DFT results

[r2SCAN] rhombohedral MgCN2 (R-3m): calculated Eg^dir = 5.22 eV
[HSE06] tetragonal ordered Hg0.75Cd0.25Te (I-42m): calculated Eg^dir = 0.33 eV, calculated band-gap energy (incl. SOC) = 0.00 eV
[HSE06] orthorhombic AgAlO2: calculated Eg^dir = 2.60 eV, calculated band-gap energy (incl. SOC) = 2.34 eV, calculated density = 5.39 g/cm3, decomposition energy (negative if stable) = 43 meV/atom; vs experiment: band gap = 2.95 eV (orthorhombic β)
[HSE06] tetragonal Cs2CaCl4 (I4/mmm): calculated Eg^dir = 6.62 eV
[r2SCAN] cubic BaTiO3 (Pm-3m): calculated Eg^dir = 2.28 eV; vs experiment: band gap = 3.41 eV (thermal gap from high-temperature equilibrium conductivity (above 600 C), conductivity minimum vs PO2)
[HSE06] rhombohedral CaGe(BO3)2 (R-3): calculated Eg^dir = 6.91 eV
[HSE06] Ba7Bi4O (C2/m): calculated Eg^dir = 1.38 eV, calculated band-gap energy (incl. SOC) = 1.08 eV
[HSE06] NaZr2(PO4)3 (R-3c): calculated Eg^dir = 6.20 eV, calculated band-gap energy (incl. SOC) = 6.20 eV
[HSE06] orthorhombic In4Te3 (Pnnm): calculated Eg^dir = 0.48 eV; vs experiment: band gap = 0.48 eV
[HSE06] TbBi2O4Cl (P4/mmm) (remark: 4f levels left out): calculated Eg^dir = 2.73 eV, calculated band-gap energy (incl. SOC) = 2.21 eV
[HSE06] walstromite (BaCa2Si3O9): calculated Eg^dir = 6.50 eV, calculated band-gap energy (incl. SOC) = 6.50 eV, calculated density = 3.68 g/cm3, decomposition energy (negative if stable) = 4 meV/atom; vs experiment: density = 3.67 g/cm³ (walstromite, given as specific gravity)
[r2SCAN] tetragonal Sr3Cu2Fe2O5Se2 (I4/mmm): calculated Eg^dir = 0.61 eV
[r2SCAN+U] monoclinic SrCoRuO5 (P21/c): calculated Eg^dir = 0.94 eV
[HSE06] Ba2SnTe3 (Pnma): calculated Eg^dir = 1.55 eV
[HSE06] AlPO4 (I-4): calculated Eg^dir = 7.64 eV
[HSE06] Cu8GeSe6 (Pmn21): calculated Eg^dir = 1.08 eV, calculated band-gap energy (incl. SOC) = 1.06 eV, calculated density = 6.29 g/cm3, decomposition energy (negative if stable) = 13 meV/atom; vs experiment: Cu8GeSe6 (α, hexagonal): density = 6.6 g/cm³ (experimental density)
[r2SCANh] cubic TiV2O7 (Pa-3): calculated Eg^dir = 3.25 eV, calculated density = 2.79 g/cm3, decomposition energy (negative if stable) = -19 meV/atom
[HSE06] rhombohedral Si19Te8 (R3c): calculated Eg^dir = 1.44 eV
[r2SCAN] Ba2HfO4 (Pbam): calculated Eg^dir = 3.49 eV
[HSE06] tetragonal CuGa3As2Se2 (P-4m2): calculated Eg^dir = 0.97 eV, calculated band-gap energy (incl. SOC) = 0.89 eV
[HSE06] wurtzite-derived MgGeN2: calculated Eg^dir = 4.18 eV, calculated band-gap energy (incl. SOC) = 4.18 eV; vs experiment: MgGeN2 (Pna21): band gap = 4.28 eV (film, optical transmittance)
[HSE06] monoclinic Rb2Ge2S5 (C2/c): calculated Eg^dir = 3.58 eV, calculated band-gap energy (incl. SOC) = 3.58 eV
[HSE06] triclinic Al7W12MoO48 (P1): calculated Eg^dir = 3.40 eV
[HSE06] orthorhombic BaHo2O4 (Pnma) (remark: 4f levels left out): calculated Eg^dir = 4.78 eV, calculated band-gap energy (incl. SOC) = 4.76 eV